| Compound | Symmetry | System | Functional | Result | measured |
|---|---|---|---|---|---|
| Ti4CN3 | #12 | biaxially strained by +2.25% in the (001) plane | r2SCAN meta-GGA | lattice constant a 10.23 Å; lattice constant b 3.080 Å; lattice constant c 5.164 Å; density 5.093 g/cm³; mean distance to the nearest neighbour 2.117 Å; shortest distance from C to its first shell of neighbours 2.110 Å | - |
| Ba2ZrTiO6 | P4/mmm | - | DFT (PBE) | lattice constant a 4.148 Å; lattice constant c 8.224 Å; density 5.983 g/cm³; mean distance to the nearest neighbour 2.196 Å; shortest distance from O to its first shell of neighbours 1.959 Å; longest distance from O to its first shell of neighbours 2.153 Å | - |
| GeSiN2O | #8 | +1.5% strain applied along the [100] axis | DFT (PBEsol) | lattice constant a 5.731 Å; lattice constant b 9.104 Å; lattice constant c 5.002 Å; density 3.684 g/cm³; mean distance to the nearest neighbour 1.722 Å; shortest distance from N to its first shell of neighbours 1.724 Å | - |
| arsenic pentoxide (As2O5) | #43 | biaxially strained by -2.4% in the (100) plane | DFT (PBEsol) | lattice constant a 8.786 Å; lattice constant b 17.32 Å; lattice constant c 5.530 Å; density 3.628 g/cm³; mean distance to the nearest neighbour 1.681 Å; shortest distance from As to its first shell of neighbours 1.624 Å | unstrained As2O5 (phase not stated): density = 4.32 g/cm³ (amorphous powder) |
| AlTaSe4 | #187 | at p = 0.5 GPa | PBE+D3(BJ) | lattice constant a 3.460 Å; lattice constant c 23.81 Å; density 7.046 g/cm³; mean distance to the nearest neighbour 2.570 Å; shortest distance from Ta to its first shell of neighbours 2.599 Å; longest distance from Ta to its first shell of neighbours 2.606 Å | - |
| SrTi2HfO6 | P4/mmm | - | DFT (PBE) | lattice constant a 3.905 Å; lattice constant c 7.705 Å; density 6.471 g/cm³; mean distance to the nearest neighbour 2.076 Å | - |
| YCu | #221 | - | DFT (PBEsol) | lattice constant a 3.416 Å; density 6.349 g/cm³; mean distance to the nearest neighbour 2.959 Å | a = 3.477 Å (300 K) |
| ReRu4Ir3 | #156 | - | DFT (PBEsol) | lattice constant a 2.712 Å; lattice constant c 17.28 Å; density 17.61 g/cm³; mean distance to the nearest neighbour 2.643 Å; shortest distance from Ru to its first shell of neighbours 2.592 Å; longest distance from Ru to its first shell of neighbours 2.712 Å | - |
| copper chromium disulfide (CuCrS2) | #160 | biaxially strained by +2% in the (0001) plane | DFT (PBEsol) | lattice constant a 3.532 Å; lattice constant c 17.88 Å; density 4.635 g/cm³; mean distance to the nearest neighbour 2.268 Å; shortest distance from S to its first shell of neighbours 2.180 Å; longest distance from S to its first shell of neighbours 2.484 Å | unstrained CuCrS2 (R3m): a = 3.48, c = 18.697 Å (synchrotron powder diffraction) |
| SrTiNi2Zn | #38 | biaxially strained by -1% in the (001) plane | r2SCAN meta-GGA | lattice constant a 3.204 Å; lattice constant b 3.734 Å; lattice constant c 15.21 Å; density 5.811 g/cm³; mean distance to the nearest neighbour 2.489 Å; shortest distance from Sr to its first shell of neighbours 3.006 Å | - |
| ScGa3O6 | #8 | biaxially strained by +3% in the (001) plane | DFT (PBEsol) | lattice constant a 12.92 Å; lattice constant b 3.203 Å; lattice constant c 5.797 Å; density 4.993 g/cm³; mean distance to the nearest neighbour 1.892 Å; shortest distance from O to its first shell of neighbours 1.836 Å | - |
| GeSi4C4Sn | P3m1 | - | DFT (PBE) | lattice constant a 3.305 Å; lattice constant c 14.20 Å; density 4.348 g/cm³; mean distance to the nearest neighbour 1.965 Å; shortest distance from Ge to its first shell of neighbours 2.310 Å; longest distance from Ge to its first shell of neighbours 2.420 Å | - |
| HfZr2TiN4 | #10 | biaxially strained by +2.4% in the (001) plane | r2SCAN meta-GGA | lattice constant a 5.617 Å; lattice constant b 3.254 Å; lattice constant c 5.440 Å; density 8.276 g/cm³; mean distance to the nearest neighbour 2.251 Å; shortest distance from N to its first shell of neighbours 2.233 Å | - |
| Bi2MnFeO6 | #146 | - | DFT (PBE) | lattice constant a 5.575 Å; lattice constant c 13.72 Å; density 8.428 g/cm³; mean distance to the nearest neighbour 2.044 Å | - |
| NbWS2Se2 | #156 | - | PBE+D3(BJ) | lattice constant a 3.285 Å; lattice constant c 12.34 Å; density 7.182 g/cm³; mean distance to the nearest neighbour 2.477 Å | - |
| MgSc2V2Cd | #65 | biaxially strained by +2.4% in the (001) plane | DFT (PBEsol) | lattice constant a 3.881 Å; lattice constant b 14.33 Å; lattice constant c 4.088 Å; density 4.798 g/cm³; mean distance to the nearest neighbour 2.741 Å; shortest distance from V to its first shell of neighbours 2.569 Å | - |
| Zn2SSe | #156 | biaxially strained by +1.5% in the (0001) plane | DFT-LDA | lattice constant a 3.897 Å; lattice constant c 6.258 Å; density 4.879 g/cm³; mean distance to the nearest neighbour 2.341 Å; shortest distance from S to its first shell of neighbours 2.304 Å; longest distance from S to its first shell of neighbours 2.351 Å | - |
| La2RuAlO6 | #123 | at p = 7.5 GPa | DFT (PBEsol) | lattice constant a 3.812 Å; lattice constant c 7.606 Å; density 7.542 g/cm³; mean distance to the nearest neighbour 2.034 Å; shortest distance from La to its first shell of neighbours 2.676 Å; longest distance from La to its first shell of neighbours 2.708 Å | - |
| Ga3NO3 | #176 | biaxially strained by +1% in the (0001) plane | DFT (PBEsol) | lattice constant a 8.324 Å; lattice constant c 3.089 Å; density 4.859 g/cm³; mean distance to the nearest neighbour 1.862 Å; shortest distance from Ga to its first shell of neighbours 1.838 Å; longest distance from Ga to its first shell of neighbours 1.903 Å | - |
| Ga3AlSb4 | #160 | +2% strain applied along the [0001] axis | DFT (PBE) | lattice constant a 4.387 Å; lattice constant c 43.84 Å; density 4.930 g/cm³; mean distance to the nearest neighbour 2.698 Å; shortest distance from Al to its first shell of neighbours 2.699 Å; longest distance from Al to its first shell of neighbours 2.730 Å | - |
| calcium chromate (CaCrO4) | #141 | - | DFT (PBEsol) | lattice constant a 7.226 Å; lattice constant c 6.221 Å; density 3.191 g/cm³; mean distance to the nearest neighbour 1.767 Å | a = 7.25, c = 6.34 Å (ZrSiO4 type), density = 3.22 g/cm³ (293 K) |
| strontium zirconium selenide (SrZrSe3) | #194 | at p = 2 GPa | r2SCAN meta-GGA | lattice constant a 6.993 Å; lattice constant c 6.308 Å; density 5.169 g/cm³; mean distance to the nearest neighbour 2.827 Å; shortest distance from Zr to its first shell of neighbours 2.659 Å; longest distance from Zr to its first shell of neighbours 2.659 Å | - |
| PtNi3 | #12 | - | DFT (PBE) | lattice constant a 8.571 Å; lattice constant b 2.648 Å; lattice constant c 8.831 Å; density 12.57 g/cm³; mean distance to the nearest neighbour 2.486 Å; β of the conventional cell 101.9 ° | - |
| Si2N2O | Cmc21 | -1% uniaxial strain along [100] | DFT (PBE) | lattice constant a 8.876 Å; lattice constant b 5.565 Å; lattice constant c 4.902 Å; density 2.748 g/cm³; mean distance to the nearest neighbour 1.674 Å; shortest distance from O to its first shell of neighbours 1.635 Å | Si2N2O (Cmc21): a = 8.891, b = 5.478, c = 4.83 Å (diffraction, on the paper's own axes); unstrained Si2N2O (sinoite, Cmc21): density = 2.84 g/cm³ (calculated density) |